First-principles data

PET-OMat-S+D3(BJ) (machine-learned potential) gives S (P3221) (strained +1.2% in shear between [1-100] and [11-20]) an elastic strain energy of 0.057 meV/atom and a σ_shear of 0.090 GPa.
r2SCAN meta-GGA gives LuBiO3 (R-3) a lattice parameter a of 5.924 Å, a lattice parameter c of 14.68 Å, a volumetric mass density of 9.643 g/cm³, a mean nearest-neighbour distance of 2.202 Å, a shortest bond length from Lu to its first coordination sphere of 2.188 Å and a maximum first-shell Lu–neighbour separation r_max of 2.302 Å.
r2SCAN meta-GGA predicts that Li3PSe4 (Pmn21) (at 1.5 GPa) has an ε(0) of 7.
r2SCAN meta-GGA gives Na2LiAg3C6 (R32) (+2.25% [11-20] uniaxial strain) an ε(0) of 5.
PET-MAD-S 1.6 (machine-learned potential) predicts that HfTiN (P4/nmm) has a B0 of 160 GPa.
GW (G₀W₀@r2SCAN) predicts that ZnAlSbTe (R3m) has a calculated minimum vertical band gap of 2.259 eV.
r2SCAN meta-GGA predicts that Hf3VN (Pm-3m) has an atomic volume of 17 Å^3/atom.
HISS predicts that In4GaAs2Sb3 (R3m) has an atomic volume of 30 Å^3/atom.
rSCAN predicts that TiMoS2Se2 (P-6m2) (remark: doubtful: it includes the strain energy of another functional's geometry) has a formation enthalpy of -1.1 eV per atom.
r2SCAN meta-GGA predicts that RaAu2Br6 (Immm) has a N(E) within ~0.2 eV of EF of 0.157 states/eV per atom.
DFT (PBEsol) predicts that PdCo3GeSi3 (R3) (remark: without LO-TO splitting) has a highest phonon wavenumber at q = 0 (without LO–TO splitting) of 399 cm⁻¹.
MVS predicts that SrAl2O4 (P6322) (remark: doubtful) has a directional harmonic mean hole mass ⟨1/mh*⟩⁻¹ of 2.095 m_0.
HISS gives Mo4Si2CN (P-3m1) a lowest zone-centre optic mode frequency (negative when imaginary) of -152.9 cm⁻¹.
r2SCAN-L gives AgSc2Au (Fm-3m) (lattice parameters set to MgSc2Au values) a calculated bandgap of 0.0 eV.
PET-OMat-S (machine-learned potential) predicts that Ba2NiSeO6 (Fm-3m) (remark: not the ground state; without LO-TO splitting) has a highest phonon wavenumber at q = 0 (without LO–TO splitting) of 596 cm⁻¹.
Stillinger-Weber (force field) gives CdHgS2 (P-4m2) (at 4 gigapascals) (remark: without LO-TO splitting) a highest phonon wavenumber at q = 0 (without LO–TO splitting) of 395 cm⁻¹.
PET-OMAD-S (machine-learned potential) gives LiIrSe2 (R-3m) (+3% biaxial strain in the (11-20) plane, other dimensions held) an elastic strain energy of 11.42 meV/atom and an avg. in-plane stress (+ = tension) of 3.301 GPa.
DFT (PBEsol) predicts that HfPd3Au2 (Cmmm) has a N(E) within ~0.2 eV of EF of 0.339 states/eV per atom, a Voigt–Reuss–Hill shear modulus of 73.54 GPa, a Young's modulus (Voigt–Reuss–Hill average) of 195.5 GPa, a ν (Hill average) of 0.329, an isotropic aggregate VP of 4.327 km/s and an isotropic aggregate VS of 2.185 km/s.
DFT (PBEsol) gives SrPbSn2O6 (R3) an ε(0) of 15.
r2SCAN meta-GGA gives Pb4STe3 (C2/m) (+1.5% uniaxial strain along [010]) a maximum first-shell Pb–neighbour separation r_max of 3.274 Å and a mean strain normal to the load axis of -0.471 %.
MACE-MPA-0 (machine-learned potential) predicts that La4Pd3O8 (I4/mmm) (biaxial ε∥ = +0.8%, (001) plane) has an elastic strain energy of 2.141 meV/atom and an avg. in-plane stress (+ = tension) of 2.839 GPa.
PET-OMAD-S (machine-learned potential) gives Ga2PSb (C2/m) (remark: doubtful) an atomic volume of 20 Å^3/atom.
HSE12s gives PrAlO3 (R-3c) a largest atomic spin magnetic moment of 1.925 μ_B.
DFT (PBEsol) predicts that Al2ScPd3 (P4/mmm) has an intrinsic resistivity at 300 K of 14 μΩ·cm.
MACE-MPA-0 (machine-learned potential) predicts that NaLiBe2Sb2 (P-3m1) has an elastic stiffness coefficient c44 of 16.85 GPa, a ν (Hill average) of 0.296, an isotropic aggregate VP of 4.248 km/s, an isotropic aggregate VS of 2.288 km/s and a Debye temperature from elastic constants of 282.1 K.
As measured, FeSi (P213) has a smallest direct gap of 0.07 eV (cubic FeSi (B20), single crystal, 7 K, spectroscopic ellipsometry). mBJ gives epsilon-FeSi (P213) a calculated minimum vertical band gap of 0.391 eV.
r2SCAN+D3(BJ) predicts that Cu3TaSeS2Te (Cm) has an average ε∞ of 6.711 and a static refractive index n(0) averaged over directions of 2.591.
HSE06 hybrid DFT predicts that Ti4SbN2S (P-6m2) (on the lattice of Ti4AsN2S) has a N(E) within ~0.2 eV of EF of 0.245 states/eV per atom.
r2SCAN meta-GGA predicts that ScCo3B2 (P6/mmm) (+1% uniaxial strain along [11-20]) has a N(E) within ~0.2 eV of EF of 0.506 states/eV per atom, an elastic strain energy of 0.916 meV/atom and a σ (uniaxial, tension positive) of 2.925 GPa.
B3LYP predicts that GdSeF (P4/nmm) has a magnetization M of 2.3 μ_B/atom.
DFT (PBEsol) predicts that CaSnTe2 (P4/mmm) has a Voigt–Reuss–Hill shear modulus of 24.64 GPa, a Young's modulus (Voigt–Reuss–Hill average) of 62.35 GPa, an elastic stiffness coefficient c11 of 78.32 GPa, an elastic stiffness coefficient c12 of 43.51 GPa and an elastic stiffness coefficient c13 of 9.90 GPa.
HSE06 hybrid DFT gives B4AlN2As3 (R3m) a formation enthalpy of -0.2 eV per atom.